Sc₂GeTe₄(100) (C2/m) | RPBE | adsorption energy of C by RPBE: 4.70 eV
Ni3In (Pm-3m) | DFT-r2SCAN | formation energy: -0.04 eV/atom; vs measured: Ni3In (P63/mmc): formation enthalpy = -46.93 kJ/mol (298.15 K, experimental value quoted from Schmid)
Rb2CrO4 (Pnma), (102) surface, no spin | DFT-r2SCAN | surface energy: 0.28 J/m2
PbGeS2 (P21/c) | the study of doping limits (r2SCAN+rVV10, against HSE06's band edges) | p-type doping limit above the valence-band top: 0.35 eV | n-type doping limit below the conduction-band bottom: 0.49 eV
GeSi₂Se₆ (Ibam) | G0W0@r2SCAN (with r2SCAN's spin-orbit coupling added) | computed least direct gap by G0W0 with spin-orbit coupling: 3.18 eV | computed excess of the least direct gap over the band gap by G0W0 with spin-orbit coupling: 0.17 eV
Sr₁₆Cu₇FeO₂₈ (P1) | DFT-HSE06 | computed band gap: 1.96 eV
Ba2PbOsO6 (C2/m) | DFT-r2SCAN | formation energy: -2.01 eV/atom
NdGaGe₂O₇ (P2₁/c) | r2SCAN+rVV10 | density: 5.77 g/cm³ | energy above competing phases: -2 meV/atom
Si19Te8 (R3c) | DFT-HSE06 | computed least direct gap: 1.44 eV
GdNiGe3 (Cmmm) | DFT-r2SCAN | shear modulus: 70 GPa | Young's modulus: 173 GPa
Sr₆Si₂O (P2₁/c), Mgᵢ | r2SCAN, against HSE06's band edges | defect's donor level, below the conduction-band bottom: 0.20 eV | defect's acceptor level, above the valence-band top: 0.37 eV | defect's deepest level, from the nearer band edge: 0.20 eV
beta-cesium lead iodide dibromide | DFT-HSE06 | computed band gap: 2.15 eV